Computed values

## W4S3Se5 in P3m1
PBE+D3(BJ) results
calculated lowest direct band-gap energy E_dir: 1.060 eV

## K3Ta2NbO9 in P4/mmm
DFT-PBE results
direction-averaged optical dielectric constant: 5.822
lowest zone-center optical phonon frequency (negative if imaginary): -204.4 1/cm

## NaBr2F in P4/mmm
DFT-PBEsol results
remark: doubtful
direction-averaged optical dielectric constant: 3.888
orientationally averaged refractive index in the long-wavelength limit: 1.972

## In4Te2SeS in P3m1, P3m1 ordered phase, 12% dissimilar pairs
PBE+D3(BJ) results
E_f: -0.4 eV per atom

## AgNiO2 in Cmcm
SevenNet-0 (machine-learned potential) results
cell volume per atom: 12 Å3/atom
lab value: AgNiO2 (R-3m): volume = 11.45 Å³/atom (diffraction)

## Sn in Pm-3m, pressurized to 2 GPa
DFT-PBEsol results
near-Fermi-level density of states (DOS, window half-width ≈ 0.2 eV): 0.534 states/eV per atom
average band velocity magnitude at EF: 13.55 10⁵ m/s

## Ge2C in Imma
DFT-PBEsol results
E_f: 0.5 eV per atom

## GaAlN2 in P3m1
DFT-PBE results
a-axis lattice constant: 3.173 Å
c: 15.41 Å
calculated density: 4.625 g/cm³
mean nearest-neighbor separation: 1.926 Å

## HfSnSSe3 in P3m1, -2% equibiaxial strain in (0001)
r²SCAN+D3(BJ) results
a-axis lattice constant: 3.669 Å
c: 12.41 Å
calculated density: 6.497 g/cm³
mean nearest-neighbor separation: 2.626 Å
shortest center-to-vertex distance in the Hf coordination polyhedron: 2.645 Å
distance from Hf to its farthest first-shell neighbor: 2.648 Å

## Mn6InGaN2 in P4/mmm
DFT-PBEsol results
cell volume per atom: 11 Å3/atom

## SnMoS2Se2, sheet
DFT-PBE results
work function: 5.8 eV

## cubic ZrO2 in Fm-3m
PBE0 results
calculated band gap Eg: 5.8 eV
lab value: band gap = 5.8 eV (cubic fluorite, indirect)

## SrAg2ZrSn2 in R3m, +1.6% biaxial strain in the (0001) plane
DFT-PBEsol results
near-Fermi-level density of states (DOS, window half-width ≈ 0.2 eV): 0.198 states/eV per atom
total energy per atom referenced to zero strain: 4.837 meV per atom
avg. in-plane stress (+ = tension): 1.913 GPa

## Cs2NaYCl6 in P4/mmm, P4/mmm ordered phase, 67% dissimilar pairs
DFT-PBEsol results
calculated band gap Eg: 3.9 eV

## cubic K2SnBr6 in Fm-3m, lattice parameters set to K2SeBr6 values
r²SCAN+rVV10 results
effective mass of electrons: 0.33 m0

## MgCdHF3 in Cmcm
optB88-vdW results
hole effective mass mh* harmonically averaged over directions: 2.215 m0

## TiCo2PtSi4 in Pm, -2% uniaxial deformation along [100]
DFT-PBE results
a-axis lattice constant: 5.398 Å
b-axis lattice constant: 3.316 Å
c: 6.104 Å
calculated density: 7.192 g/cm³
mean nearest-neighbor separation: 2.346 Å
shortest center-to-vertex distance in the Pt coordination polyhedron: 2.432 Å

## LiC in Immm, (100) plane strained biaxially by -2.25%, remaining dimensions unchanged
DFT-PBE results
remark: without LO-TO splitting
highest optical phonon frequency at Γ: 1902 1/cm
lab value: unstrained LiC (Immm): highest zone-centre phonon = 1872 cm⁻¹ (powder, Raman at room temperature)

## IrRu3Si4 in Pm
PET-OMat-S (machine-learned potential) results
bulk modulus B0: 219 GPa

## Ge3Si in P-3m1, +0.8% uniaxial strain along [0001]
GFN1-xTB (tight binding) results
lowest zone-center optical phonon frequency (negative if imaginary): 47.01 1/cm

## TiPdSi2 in Pmn21, -4.5% biaxial strain in the (001) plane, other dimensions held
PET-OMat-S (machine-learned potential) results
total energy per atom referenced to zero strain: 71.75 meV per atom
avg. in-plane stress (+ = tension): -19.86 GPa

## In2SeS in P3m1
PBE+D3(BJ) results
calculated density: 5.099 g/cm³
mean nearest-neighbor separation: 2.598 Å
a-axis lattice constant: 3.959 Å
c: 32.68 Å
average distance from the In site to its 4 nearest neighbors: 2.647 Å

## BaPbZr2O6 in Pmm2, -2% equibiaxial strain in (001)
DFT-PBEsol results
a-axis lattice constant: 4.082 Å
b-axis lattice constant: 8.158 Å
c: 4.288 Å
calculated density: 7.246 g/cm³
mean nearest-neighbor separation: 2.153 Å
shortest center-to-vertex distance in the Ba coordination polyhedron: 2.793 Å

## ScNi6C2Te2 in Pm, -1.2% biaxial strain in the (100) plane
DFT-PBEsol results
cell volume per atom: 14 Å3/atom